First-principles data

Task: estimate the HSEsol result for Cr₂(SO₄)₃ [No. 148].
Answer: calculated band gap 4.8 eV

Q: What does CAM-B3LYP give for rocksalt SrO [No. 225] (geometry: r2SCAN)?
A: The calculated band gap is 8.0 eV.
When SrO (Fm-3m) is measured, the band gap is 5.7 eV.

Q: What does PBE0 give for rocksalt EuO?
A: The calculated band gap is 0.9 eV.
In the lab, it shows a band gap of 1.12 eV (between 4f and 5d states).

Task: estimate the r²SCANh result for HgF [No. 139].
Answer: calculated band gap 2.4 eV

Q: What does r²SCAN+D4 give for Tl₂Te [No. 15]?
A: The calculated band gap is 0.8 eV.

Q: What does PBEsol with ACBN0's U's give for rhombohedral perovskite CsGeCl₃ (at the r2SCAN+rVV10 geometry)?
A: The calculated band gap is 2.1 eV.

Q: What does HSEsol give for Ga₄SnS₇ [No. 7]?
A: The calculated band gap is 3.2 eV.
Experimentally, it has a band gap of 3.1 eV (monoclinic).

Q: What does HSE06 with spin-orbit coupling give for wurtzite AlN (geometry: r2SCAN)?
A: The calculated band gap is 5.6 eV.
Experiment gives it a band gap of 6.2 eV (wurtzite, 300 K, direct).

Q: What does B3LYP give for K₂O₂ [No. 64]?
A: The calculated band gap is 4.3 eV.

Task: estimate the PBE0 result for hexagonal Na₃Sb.
Answer: calculated band gap 1.6 eV
When it is measured, the band gap is 1.1 eV (hexagonal, n-type photocathode).

Q: What does B3LYP give for CsGeI₃ [No. 160] (remark: it relaxed far from the starting structure)?
A: The calculated band gap is 2.5 eV.
Experiment gives it a band gap of 1.6 eV.

Task: estimate the B3LYP result for CsLu₇Se₁₁ [No. 64] (at the r2SCAN+rVV10 geometry).
Answer: calculated band gap 2.7 eV

Task: estimate the rev-vdW-DF2 result for orthorhombic LuFeO₃.
Answer: calculated band gap 0.5 eV
Experimentally, LuFeO3 (Pnma) has a band gap of 2.06 eV (orthorhombic perovskite, powder, UV-vis absorbance).

Task: estimate the DFT-HSE06 result for lacunar spinel GaV₄S₈ [No. 216] (geometry: r2SCAN).
Answer: calculated band gap 0.3 eV
In experiments on it, the band gap is 0.2 eV (single crystal, 300 K, extrapolation of the optical conductivity edge).

Task: estimate the RPBE result for TiBr2 [P-3m1] (remark: it relaxed far from the starting structure).
Answer: calculated band gap 0.3 eV

Task: estimate the B3LYP result for BiTaO4 [Pnna].
Answer: calculated band gap 4.8 eV
In experiments on BiTaO4 (P-1), the band gap is 2.77 eV (powder, UV-visible diffuse reflectance).

Q: What does DFT-PBE give for CdI2-type GeI2 [P-3m1]?
A: The calculated band gap is 2.0 eV.
In the lab, it shows a band gap of 2.59 eV (optical measurement).

Q: What does optB86b-vdW give for Na2ZnGe2Se6 [I4/mcm]?
A: The calculated band gap is 1.1 eV.
Experiment gives Na2ZnGe2Se6 (tetragonal) a band gap of 2.36 eV.

Task: estimate the PBE0 result for La₃CuGeSe₇ [No. 173] (at the r2SCAN+rVV10 geometry).
Answer: calculated band gap 2.8 eV
When it is measured, the band gap is 2.0 eV (hexagonal, approximate value).

Task: estimate the vdW-DF-cx result for Pb₂V₂O₅(SeO₃)₂ [No. 2].
Answer: calculated band gap 2.4 eV
Experiment gives Pb2V2O5(SeO3)2 (triclinic) a band gap of 2.39 eV.

Task: estimate the vdW-DF-cx result for rocksalt BaSe.
Answer: calculated band gap 1.9 eV
In the lab, it shows a band gap of 3.42 eV (NaCl type, single crystal, 2 K, indirect, X conduction band to Gamma valence band).

Q: What does DFT-HSE06 give for rocksalt NaF?
A: The calculated band gap is 8.4 eV.
Measurements on NaF (Fm-3m) find a band gap of 11.5 eV.

Task: estimate the HISS result for K₂Sn₂S₅ [No. 15] (at the r2SCAN+rVV10 geometry).
Answer: calculated band gap 2.8 eV
In experiments on it, the band gap is 2.36 eV (monoclinic).

Task: estimate the LAK result for Li₂B₄O₇ [No. 110].
Answer: calculated band gap 6.4 eV
When it is measured, the optical gap is 7.3 eV (absorption edge).